DFT results

When the Mg5Zn (110) surface [P4/mmm, no. 123] (4.5 Å film) is calculated with GGA-PBEsol, the work function Φ is 3.60 eV.
When neutral Vac_La in LuLaO2 [R-3m, no. 166] (28-atom cell) is calculated with r²SCAN, the density of electronic states g(E) within roughly 0.4 eV on either side of the Fermi level is 0.272 states/eV per atom.
We ran rev-vdW-DF2 on the (100) surface of Pd5Au7 [C2/m] (6.4 Å film) and found that its work function Φ is 5.43 eV.
We ran r2SCAN+D3(BJ) on Ta substituting for Zr in ZrI2Cl [Ama2] (1 in 8) (remark: doubtful) and found that its density of electronic states g(E) within roughly 0.4 eV on either side of the Fermi level is 0.463 states/eV per atom.
We ran HSE06 on In4GaTe5 [Immm] and found that its calculated band gap is 0.00 eV.
We ran r²SCAN on the HfTaW2Si2 (110) surface [Fmm2, no. 42] (8.7 Å film) and found that its work function Φ is 4.05 eV.
When Li3SmBi2 [P-3m1, no. 164] is calculated with GGA-PBEsol, the V/N is 23.1 A^3/atom. In the lab, it shows a volume of 22.88 Å³/atom (200 K, diffraction).
When the (110) surface of K2MnH6 [Fm-3m] (5.7 Å film) is calculated with r²SCAN, the magnetic moment is 0.33 μ_B/atom.
We ran r²SCAN on RhAsP [P2_1, no. 4] and found that its lattice constant a is 5.932 angstrom, its b is 5.954 angstrom, its c is 6.024 angstrom, its density is 7.106 g cm⁻³, its nearest-neighbor distance averaged over all atoms is 2.330 angstrom and its conventional unit cell angle β is 113.5 deg.
We ran GGA-PBEsol on the BiInSe3 (001) surface [Pnma, no. 62] (13.5 Å film) and found that its calculated band gap is 1.12 eV. In the lab, BiInSe3 (alloy, R-3m) shows a band gap of 0.85 eV (film, optical).
We ran GGA-PBEsol on HfAg3 [P4/nmm] and found that its density of electronic states g(E) within roughly 0.4 eV on either side of the Fermi level is 0.357 states/eV per atom.
When the KHO (010) surface [P2_1/c, no. 14] (5.9 Å film) is calculated with MACE-MPA-0+D3(BJ) (machine-learned potential), the γ_surf is 0.47 J/m^2.
When a neutral Cs vacancy in Cs2AgAs [Cmcm] (32-atom cell) is calculated with r²SCAN, the total spin moment ms of the cell is 0.990 μB and the maximum local spin moment is 0.079 μB.
We ran r2SCAN+D3(BJ) on SnGeSe2S2 [P1] and found that its formation enthalpy is -0.39 eV/atom.
When the (010) surface of Ca2Cu2Sn [C2/c] (11.2 Å film) is calculated with r²SCAN, the γ_surf is 0.86 J/m^2.
We ran GGA-PBEsol on the RhNi (100) surface [I4_1/amd, no. 141] (9.0 Å film) and found that its work function Φ is 5.17 eV.
We ran r2SCAN+D3(BJ) on a neutral Al vacancy (site 2 of 2) in In3Al3B2N8 [Cmm2] (32-atom cell) and found that its total spin moment ms of the cell is 3 μB and its maximum local spin moment is 0.449 μB.
We ran r²SCAN on NbW4Mo [P3m1, no. 156] and found that its density of electronic states g(E) within roughly 0.2 eV on either side of the Fermi level is 0.365 states/eV per atom.
We ran PET-OMat-S (machine-learned potential) on K_Sr (10-fold site) in Sr3AlO4F [I4/mcm, no. 140] (1 in 12) and found that its energy of substitution is 3.01 eV.
We ran N12 on Si substituting for Sn in CdSnO3 [Pnma] (1 in 8) and found that its calculated maximum gap around the Fermi energy is 1.064 eV and its calculated energy separation between the highest filled and lowest empty states is 1.064 eV. In the lab, undoped CdSnO3 (Pnma) shows an optical gap of 3.0 eV (at an unstated temperature).
When the ordered SrSe0.8Te0.2 (001) surface [I4/m, no. 87] (9.4 Å film) is calculated with MACE-MPA-0 (machine-learned potential), the γ_surf is 0.32 J/m^2.
We ran r²SCAN on Ge_Al in Ti6Al2N [P-3m1, no. 164] (1 in 6) and found that its lattice constant a is 5.769 angstrom, its c is 4.685 angstrom, its ⟨d⟩ from the doped site to its 12 NNs is 2.867 angstrom and its atomic volume change ΔΩ/Ω0 is -0.666 %.
We ran SevenNet-0 (machine-learned potential) on the YPd4Sb2 (001) surface [P4_2/mnm, no. 136] (6.5 Å film) and found that its γ_surf is 1.00 J/m^2.
When DyTi2Ga4 [I4/mmm, no. 139] is calculated with MGGAC, the density of electronic states g(E) within roughly 0.4 eV on either side of the Fermi level is 0.821 states/eV per atom, the spin polarisation of the electronic states near the Fermi level is -34.55 % and the maximum local spin moment is 4.824 μB.
When Ge_C (next to 6 Zr) in ordered Hf0.5Zr1.5AlC [P3m1, no. 156] (1 in 8) is calculated with HSE06, the density of electronic states g(E) within roughly 0.4 eV on either side of the Fermi level is 0.294 states/eV per atom.
When neutral Mo_Na (site 2 of 2) in NaMoO2 [P-1, no. 2] (32-atom cell, from the pure elements) is calculated with SCAN+rVV10 (remark: doubtful: it includes the strain energy of another functional's geometry), the energy of formation is 7.04 eV.
When the Sc2S3 (010) surface [Fddd, no. 70] (10.3 Å film) is calculated with LDA, the calculated Eg^dir is 1.068 eV. Experiment gives bulk Sc2S3 (Fddd) a band gap of 2.8 eV.
We ran r²SCAN on the (110) surface of Sr2Au2Bi [Cmmm] (13.5 Å film) and found that its γ_surf is 0.85 J/m^2.
When Pb_Nb (5-fold site) in BaNb4O6 [P4/mmm, no. 123] (25% Pb) is calculated with r2SCAN+SOC, the density of electronic states g(E) within roughly 0.4 eV on either side of the Fermi level is 0.134 states/eV per atom.
When a nanosheet of Sn3ZnO4 [Amm2, no. 38] (3 layers) is calculated with HISS (remark: doubtful), the electron band mass is 0.69 m_0.
When Br substituting for Se in CdHg2S2Se [C2] (1 in 4) is calculated with LDA (remark: doubtful: it includes the strain energy of another functional's geometry), the energy of substitution is -0.39 eV.
When Cs4Mg2SnSi [Amm2] is calculated with r²SCAN, the directional harmonic mean hole mass ⟨1/mh*⟩⁻¹ is 0.939 m_0, the Hill-averaged shear modulus GH is 5.25 GPa, the Hill-averaged Young's modulus is 13.79 GPa, the mixing energy relative to Cs2MgSi and Cs2MgSn in the Cmcm structure is 0.181 meV atom⁻¹, the VRH Poisson's ratio is 0.313 and the polycrystalline longitudinal sound velocity is 2.406 km/s.